Calculated properties

When zirconium monogermanide (ZrGe) (#194) is calculated with PBEsol, the phonon-limited in-plane resistivity ρab at 300 K is 31.10 μΩ·cm, the phonon-limited electrical resistivity ρc at 300 K is 22.65 μΩ·cm, the electron-phonon interaction constant lambda is 0.246 and the average distance an electron travels between collisions at 300 K is 10.09 nm. When ZrGe (Pnma) is measured, the resistivity is 61.8 μΩ cm (298 K).
We ran r2SCAN on C2Hf4SSi (#187) and found that its phonon-limited in-plane resistivity ρab at 300 K is 44.39 μΩ·cm, its phonon-limited electrical resistivity ρc at 300 K is 90.50 μΩ·cm, its electron-phonon interaction constant lambda is 0.811 and its average distance an electron travels between collisions at 300 K is 3.988 nm.
When CSb2Ti6 (#189) is calculated with PBEsol (remark: doubtful), the phonon-limited in-plane resistivity ρab at 300 K is 244.8 μΩ·cm, the phonon-limited electrical resistivity ρc at 300 K is 68.11 μΩ·cm, the electron-phonon interaction constant lambda is 0.603 and the average distance an electron travels between collisions at 300 K is 1.998 nm.
We ran PBEsol on SrSnC (P4/nmm) (on the lattice of SrSnN) and found that its phonon-limited in-plane resistivity ρab at 300 K is 27.55 μΩ·cm, its phonon-limited electrical resistivity ρc at 300 K is 31.70 μΩ·cm, its electron-phonon interaction constant lambda is 0.219 and its average distance an electron travels between collisions at 300 K is 10.08 nm.
We ran PBEsol on BaSrCuZn (R3m) (on the lattice of BaSrPtZn) and found that its phonon-limited in-plane resistivity ρab at 300 K is 27.91 μΩ·cm, its phonon-limited electrical resistivity ρc at 300 K is 37.61 μΩ·cm, its electron-phonon interaction constant lambda is 0.339 and its average distance an electron travels between collisions at 300 K is 6.578 nm.
We ran r2SCAN on CuTeY2 (#160) (on the lattice of Y2PdTe) and found that its phonon-limited in-plane resistivity ρab at 300 K is 108.7 μΩ·cm, its phonon-limited electrical resistivity ρc at 300 K is 98.65 μΩ·cm, its electron-phonon interaction constant lambda is 0.697 and its average distance an electron travels between collisions at 300 K is 2.206 nm.
When Mo2N4TaW (#164) is calculated with r2SCAN, the phonon-limited in-plane resistivity ρab at 300 K is 12.95 μΩ·cm, the phonon-limited electrical resistivity ρc at 300 K is 68.32 μΩ·cm, the electron-phonon interaction constant lambda is 0.738 and the average distance an electron travels between collisions at 300 K is 5.227 nm.
We ran PBEsol on Cu2GeSnY2 (#156) (remark: doubtful) and found that its phonon-limited in-plane resistivity ρab at 300 K is 20.04 μΩ·cm, its phonon-limited electrical resistivity ρc at 300 K is 66.18 μΩ·cm, its electron-phonon interaction constant lambda is 0.091 and its average distance an electron travels between collisions at 300 K is 24.71 nm.
We ran r2SCAN on GaInPd2Ti2 (#187) and found that its phonon-limited in-plane resistivity ρab at 300 K is 76.46 μΩ·cm, its phonon-limited electrical resistivity ρc at 300 K is 24.82 μΩ·cm, its electron-phonon interaction constant lambda is 0.734 and its average distance an electron travels between collisions at 300 K is 2.852 nm.
We ran r2SCAN on AuZn3 (#194) (on the lattice of PdZn3) and found that its phonon-limited in-plane resistivity ρab at 300 K is 4.749 μΩ·cm, its phonon-limited electrical resistivity ρc at 300 K is 4.713 μΩ·cm, its electron-phonon interaction constant lambda is 0.297 and its average distance an electron travels between collisions at 300 K is 20.01 nm.
When LaSnZn (#129) is calculated with r2SCAN, the phonon-limited in-plane resistivity ρab at 300 K is 42.35 μΩ·cm, the phonon-limited electrical resistivity ρc at 300 K is 70.54 μΩ·cm, the electron-phonon interaction constant lambda is 0.529 and the average distance an electron travels between collisions at 300 K is 4.182 nm.
When Ru5Ge2Si3 (P4/mmm) is calculated with r2SCAN, the phonon-limited in-plane resistivity ρab at 300 K is 5.137 μΩ·cm, the phonon-limited electrical resistivity ρc at 300 K is 6.319 μΩ·cm, the electron-phonon interaction constant lambda is 0.184 and the average distance an electron travels between collisions at 300 K is 32.63 nm.
When AlB2-type niobium diboride (#191) is calculated with r2SCAN, the phonon-limited in-plane resistivity ρab at 300 K is 9.970 μΩ·cm, the phonon-limited electrical resistivity ρc at 300 K is 9.836 μΩ·cm, the electron-phonon interaction constant lambda is 0.801 and the average distance an electron travels between collisions at 300 K is 6.675 nm. As measured, it has a resistivity of 32 μΩ cm (300 K), a resistivity of 12 μΩ cm (298 K, probably sintered sample) and an electron–phonon coupling constant of 0.36 (polycrystal, by McMillan's formula, McMillan formula from calorimetric Tc and Debye temperature).
We ran PBEsol on CuMg2Sn (#123) (on the lattice of Mg2AuSn) and found that its phonon-limited in-plane resistivity ρab at 300 K is 9.522 μΩ·cm, its phonon-limited electrical resistivity ρc at 300 K is 11.63 μΩ·cm, its electron-phonon interaction constant lambda is 0.613 and its average distance an electron travels between collisions at 300 K is 9.117 nm.
We ran PBEsol on W3TiSi8 (P4/mmm) and found that its phonon-limited in-plane resistivity ρab at 300 K is 13.77 μΩ·cm, its phonon-limited electrical resistivity ρc at 300 K is 110.6 μΩ·cm, its electron-phonon interaction constant lambda is 0.215 and its average distance an electron travels between collisions at 300 K is 16.57 nm.
When AgAl2YZn (#107) is calculated with r2SCAN, the phonon-limited in-plane resistivity ρab at 300 K is 12.28 μΩ·cm, the phonon-limited electrical resistivity ρc at 300 K is 16.04 μΩ·cm, the electron-phonon interaction constant lambda is 0.330 and the average distance an electron travels between collisions at 300 K is 10.40 nm.